At the LDA level, ScMnPt2 (I4/mmm) shows a density of states within about 0.2 eV of the Fermi level of 0.579 states/eV per atom, a mean Fermi velocity of 3.935 10⁵ m/s, a spin polarisation near the Fermi level of -52.41 % and a largest spin moment on one atom of 3.704 μB.

At the r²SCAN level, CaCuO2 (P4/mmm) (+0.8% biaxial strain in the (110) plane) shows a volume of 11.8 Å³ per atom.

At the HSE06 level, ordered Mg₀.₇₅Hg₀.₂₅S (No. 215) (uniaxial strain ∥ [001]: -2.25%, transverse dimensions constant) shows a computed smallest direct gap of 2.915 eV.

At the PET-OMat-S+D3(BJ) (machine-learned potential) level, Hg₄SSeTe₂ (No. 121) shows a volume of 31.3 Å³ per atom.

At the SCAN level, InGaBi2 (P3m1) shows an energy of formation of -0.01 eV per atom.

According to r²SCAN, ZnNiPdCa₂ (No. 44) has a lattice constant a of 4.183 Å, a lattice constant b of 8.742 Å, a lattice constant c of 5.494 Å, a density of 5.136 g/cm³, a mean distance to the nearest neighbour of 2.684 Å and a shortest distance from Pd to its first shell of neighbours of 2.602 Å.

At the EAM (force field) level, NiMg₅ (No. 123) (remark: doubtful: it relaxed to a cell whose proportions differ from the given one's by over 8%; without LO-TO splitting) shows a top optical phonon of 270 cm⁻¹.

At the r²SCAN level, Zn₂IrCd (No. 119) shows a density of 11.97 g/cm³, a mean distance to the nearest neighbour of 2.671 Å, a lattice constant a of 3.777 Å, a lattice constant c of 8.466 Å and a mean distance from the Cd site to its 12 nearest neighbours of 2.781 Å.

According to HSE06+D3(BJ), Sn₃SiS₄Te₄ (No. 1) has an energy of mixing from SiSTe and SnSTe in the P21/c structure of -1.361 meV/atom.

At the PBEsol level, chalcopyrite magnesium silicon arsenide (No. 122) (+0.8% equibiaxial strain in (100)) shows a volume of 23.6 Å³ per atom.

According to PET-OMat-S (machine-learned potential), CaSrSi (No. 131) has an energy of formation of -0.37 eV per atom.

At the WC level, MgCa₂BaO (No. 123) (same cell size and shape as BaSr₂MgO) (remark: without LO-TO splitting) shows a top optical phonon of 220 cm⁻¹.

At the HSE06 level, AlGaScN₃ (No. 107) (uniaxial strain ∥ [001]: +0.8%) shows a computed band gap of 1.98 eV.

According to r²SCAN, ordered MgS₀.₂₅Te₀.₇₅ (No. 8) (+1% equibiaxial strain in (001)) (remark: without LO-TO splitting) has a top optical phonon of 320 cm⁻¹.

At the PET-OMat-S (machine-learned potential) level, Mg4Te3Se (P63mc) shows a mean lattice thermal conductivity at 300 K of 7.258 W/(m K), a lattice thermal conductivity across the c axis at 300 K of 6.729 W/(m K), a lattice thermal conductivity along the c axis at 300 K of 8.315 W/(m K) and a mean lattice thermal conductivity at 300 K with a single isotope of each element of 7.515 W/(m K).

At the DD-RSH-CAM+SOC level, In₂C₃N₆ (No. 12) (same cell size and shape as Y₂C₃N₆) shows a computed smallest direct gap of 2.299 eV.

According to HSE06, Cu₃Au (No. 166) has a density of states within about 0.4 eV of the Fermi level of 0.207 states/eV per atom.

At the PBEsol level, InGa2Al3Sb6 (Pmm2) shows an energy of formation of -0.10 eV per atom.

At the SCAN+rVV10 level, CuNiSb₂ (No. 164) (+2% equibiaxial strain in (112̄0)) shows a volume of 18.2 Å³ per atom. Experiment gives unstrained CuNiSb2 (P-3m1) a volume of 18.26 Å³/atom (diffraction).

According to r²SCAN, ScAgCuIn (F-43m) has a volume of 17.7 Å³ per atom.

At the HSE06 level, WNi2Au (P4/mmm) (on the lattice of WNi2Cu) shows a computed band gap of 0.00 eV.

According to SevenNet-0 (machine-learned potential), HfZrPb₂O₆ (No. 160) has a bulk modulus of 121 GPa.

At the r²SCAN level, CdZr₅ (No. 123) shows an energy of formation of -0.04 eV per atom.

At the PET-OMat-S+D3(BJ) (machine-learned potential) level, BiZnSr₂As (No. 36) shows an energy of formation of -0.81 eV per atom.